DFT results

formula, symmetry, system, experimental value, method, remark, work function [eV]
face-centered cubic silver(311) slab, -, thickness t = 7.3 Å, "Ag (fcc polycrystalline, Fm-3m): work function = 4.4 eV (UPS)", DFT-HSE06, -, 4.1
Pd5Ni2, I4/mmm, "(100) surface, 6.7 Å film", -, DFT (LDA), -, 5.0
Fe2Zr3Si4, -, "(010) slab, film thickness ~8 Å, plane indexed on the ordered lattice, Cu replacing the outermost Fe atoms", -, DFT-PBEsol, -, 4.5
Ti3Ge(110) slab, "Cmcm, No. 63", thickness t = 10.0 Å, -, DFT-HSE06, -, 3.6
TiCoAl4, -, "(010) film, about 10 Å thick (on the ordered crystal's own axes)", -, DFT-PBEsol, -, 4.3
BaIn2Ir4Sn4(100) slab, "I-42m, No. 121", thickness t = 10.6 Å, -, sX-LDA, -, 4.2
hcp gold(11-20) slab, -, thickness t = 8.6 Å, "Au (phase not stated): work function = 5.1 eV (typical value, very clean surface)", DFT-PBEsol, "doubtful: the k-mesh, or the interpolation on it, may be too coarse", 5.1
Y2IrNiAl(100) slab, "Imm2, No. 44", thickness t = 6.2 Å, -, DFT-PBEsol, -, 3.5
Co3PtNi2, -, "(001) slab, slab thickness of about 10 Å", -, DFT-HSE06, "doubtful: the run may have ended in a false, metastable or unconverged electronic or spin state", 4.3
LaRu2Si2N(100) slab, "I4/mmm, No. 139", thickness t = 8.1 Å, -, DFT-PBEsol, -, 4.3
CaCu2Si(11-20) slab, "R-3m, No. 166", thickness t = 6.1 Å, -, DFT (LDA), -, 4.3
KRhSe2(11-20) slab, "R3m, No. 160", thickness t = 3.8 Å, -, mBEEF, doubtful, 3.9
TiMn2S6, -, sheet, -, DFT-PBEsol, -, 5.7
PtAgCu2(110) slab, "P4/mmm, No. 123", thickness t = 5.9 Å, -, rev-vdW-DF2, -, 5.2
Ti2Ag(100) slab, "I4/mmm, No. 139", thickness t = 5.8 Å, -, HSEsol, -, 3.6
Ge3C2(110) slab, "Imm2, No. 44", thickness t = 4.9 Å, -, DFT (LDA), doubtful, 4.9
Ca4Sb2N, -, "(100) slab, film thickness ~10 Å, plane indexed on the ordered lattice, Sr replacing the outermost Ca atoms", -, DFT-r2SCAN, -, 4.0
Zr2WSi2(100) slab, "P4/mbm, No. 127", thickness t = 6.7 Å, -, DFT-HSE06, -, 3.9
Hf2RhZn(110) slab, "P4/mmm, No. 123", thickness t = 11.6 Å, -, r²SCAN+rVV10+SOC, -, 4.3
Au3Ag2In(100) slab, "Pmmn, No. 59", thickness t = 7.2 Å, -, WC, -, 4.7
ZrTiSn(001) slab, "I4/mmm, No. 139", thickness t = 7.8 Å, -, PBEsol+SOC, -, 3.6
YScIr(001) slab, "Pnma, No. 62", thickness t = 17.1 Å, -, r²SCAN+rVV10, -, 3.1
Y2ZrZn3(10-10) slab, "P-3m1, No. 164", thickness t = 12.6 Å, -, r²SCAN+SOC, -, 3.1
CaAg2In(110) slab, "Fm-3m, No. 225", thickness t = 9.8 Å, -, DFT-r2SCAN, doubtful, 3.2
BaLaPd2P2(11-20) slab, "P-3m1, No. 164", thickness t = 8.4 Å, -, DFT-r2SCAN, -, 3.5
Co8Pt3(100) slab, "C2/m, No. 12", thickness t = 3.9 Å, -, DFT-r2SCAN, -, 4.7
Ru3Ir2NiAl2(110) slab, "P4/mmm, No. 123", thickness t = 9.6 Å, -, MS1, -, 5.0
ZrCoC, P-62m, "(10-10) surface, 5.1 Å film", -, HSE12s, doubtful, 3.0
Au2CuIn(100) slab, "I4/mmm, No. 139", thickness t = 8.3 Å, -, DFT-PBEsol, doubtful, 4.5
RuRhAlSi(110) slab, "F-43m, No. 216", thickness t = 4.2 Å, -, DFT-HSE06, -, 4.8
Zr2TiCu(110) slab, "P4/mmm, No. 123", thickness t = 8.7 Å, -, MS-PBEl, -, 3.8
Fe5PtPd3Ni(110) slab, "P4mm, No. 99", thickness t = 3.7 Å, -, DFT-PBEsol, -, 4.8